DFT (PBEsol) predicts that orthorhombic Bi1 S2 Sc4 Te1 (space group Pmmm, #47) has a volume of 21.6 Å³ per atom.

HSE06 hybrid DFT gives rhombohedral Mg1 Pb1 Se2 (space group R3m, #160) a volume of 24.9 Å³ per atom.

PET-OMat-S+D3(BJ) (machine-learned potential) gives monoclinic Cd1 Mg4 Te8 Zn3 (space group C2, #5) a volume of 31.4 Å³ per atom.

r2SCAN+D3(BJ)-ATM predicts that orthorhombic Cu1 Ga1 Sr1 Zn2 (space group Imm2, #44) has a volume of 19.1 Å³ per atom.

DFT (PBEsol) gives CsZnAs (space group P-6m2) a volume of 29.7 Å³ per atom.

r2SCAN meta-GGA gives tetragonal strontium cobalt tungstate (remark: not the ground state) a volume of 12.3 Å³ per atom. As measured, Sr2CoWO6 (P21/c) has a volume of 12.39 Å³/atom (diffraction).

r2SCAN meta-GGA predicts that hexagonal Cu2 Ga1 Zr1 (space group P63/mmc, #194) has a volume of 15.1 Å³ per atom.

DFT (PBEsol) predicts that tetragonal Ge1 Li2 Pb1 Se4 (space group I-42m, #121) has a volume of 23.2 Å³ per atom.

r2SCAN meta-GGA gives Sn3O4 (space group Pbam) a volume of 16.5 Å³ per atom.

Stillinger-Weber (force field) predicts that monoclinic S1 Se2 Te1 Zn4 (space group Pm, #6) has a volume of 23.6 Å³ per atom.

r2SCAN meta-GGA gives trigonal Ni1 Pd1 (space group P3m1, #156) a volume of 13.0 Å³ per atom.

r2SCAN meta-GGA gives TaNbWMo (space group F-43m) a volume of 16.8 Å³ per atom.

DFT (PBEsol) predicts that Rb2FeH4 (space group I4/mmm) has a volume of 20.3 Å³ per atom.

DFT (PBEsol) gives rhombohedral Fe1 La2 Mg1 S6 (space group R-3, #148) a volume of 19.6 Å³ per atom.

r2SCAN meta-GGA predicts that orthorhombic Sc2 Si1 Zr6 (space group Immm, #71) has a volume of 21.9 Å³ per atom.

SevenNet-l3i5 (machine-learned potential) predicts that orthorhombic Co1 Fe6 Ni1 Pd8 (space group Cmmm, #65) has a volume of 13.7 Å³ per atom.

HSE06 hybrid DFT predicts that Ta2W6NbMo (space group Amm2) has a volume of 16.3 Å³ per atom.

rVV10 predicts that monoclinic Hf1 Pt1 Se8 Sn2 (space group Cm, #8) has a volume of 25.8 Å³ per atom.

DFT (PBEsol) predicts that tetragonal Pd1 Ti1 Zr1 (space group P4/mmm, #123) has a volume of 17.5 Å³ per atom.

DFT (PBEsol) predicts that MnBe5Te6 (space group Cm) has a volume of 23.2 Å³ per atom.

DFT (PBEsol) gives rhombohedral tungstic oxide (WO3) (space group R-3c, #167) (remark: doubtful: two programs disagree under PBEsol) a volume of 13.5 Å³ per atom. As measured, WO3 (P21/c) has a volume of 13.22 Å³/atom (diffraction).

r2SCAN meta-GGA gives hexagonal Co3 Ga1 Sc2 (space group P63/mmc, #194) a volume of 14.5 Å³ per atom.

MS-B86bl gives triclinic Pd10 S1 Se1 (space group P-1, #2) a volume of 14.9 Å³ per atom.

DFT (PBEsol) predicts that triclinic C4 Co1 La3 (space group P-1, #2) has a volume of 16.4 Å³ per atom.

DFT (PBEsol) predicts that In3Al2P3Sb2 (space group R3m) has a volume of 26.8 Å³ per atom.

PET-OMat-S (machine-learned potential) gives monoclinic C4 Ca2 Fe1 Mn3 (space group C2, #5) a volume of 11.5 Å³ per atom.

HSE12s gives tetragonal Ca1 Nb1 Ru3 Ta1 (space group I4/mmm, #139) a volume of 17.0 Å³ per atom.

HSE06 hybrid DFT gives monoclinic Cl4 O2 Pd1 Pt3 (space group C2/m, #12) a volume of 20.7 Å³ per atom.

DFT (PBEsol) gives orthorhombic La3 Sn2 Zn2 (space group Immm, #71) a volume of 27.4 Å³ per atom.

DFT (PBEsol) gives MnPdTe4 (space group P2/m) a volume of 23.9 Å³ per atom.

r2SCAN meta-GGA gives Nb4AlB (space group P4/mcc) a volume of 15.5 Å³ per atom.

DFT (PBEsol) predicts that monoclinic Fe3 Mn1 Ni6 (space group P21/m, #11) has a volume of 10.8 Å³ per atom.